DFT results

## orthorhombic PtPd2 (Immm, orthorhombic)
PET-OMat-S (machine-learned potential) results
mean atomic volume: 15 Å³/atom

## monoclinic TaSb2 (C2/m, monoclinic)
r²SCAN results
mean atomic volume: 23 Å³/atom

## Sc3Ga2N5 (C2/m), -2.25% biaxial strain in the (001) plane
MACE-MPA-0+D3(BJ) (machine-learned potential) results
mean atomic volume: 10 Å³/atom

## KAgBrI (R3m)
MACE-MPA-0+D3(BJ) (machine-learned potential) results
mean atomic volume: 32 Å³/atom

## ZrSnS3Se (P3m1)
MACE-MPA-0+D3(BJ) (machine-learned potential) results
mean atomic volume: 23 Å³/atom

## orthorhombic Ca2TmMn4O8 (Amm2, orthorhombic)
PBE+U results
mean atomic volume: 14 Å³/atom

## cubic In2O (Pn-3m, cubic)
GGA-PBEsol results
mean atomic volume: 21 Å³/atom

## hexagonal NiSe (P63/mmc), at 7.5 GPa
LDA results
mean atomic volume: 14 Å³/atom
expt.: NiSe (P63/mmc) at ambient pressure: volume 15.51 Å³/atom (diffraction)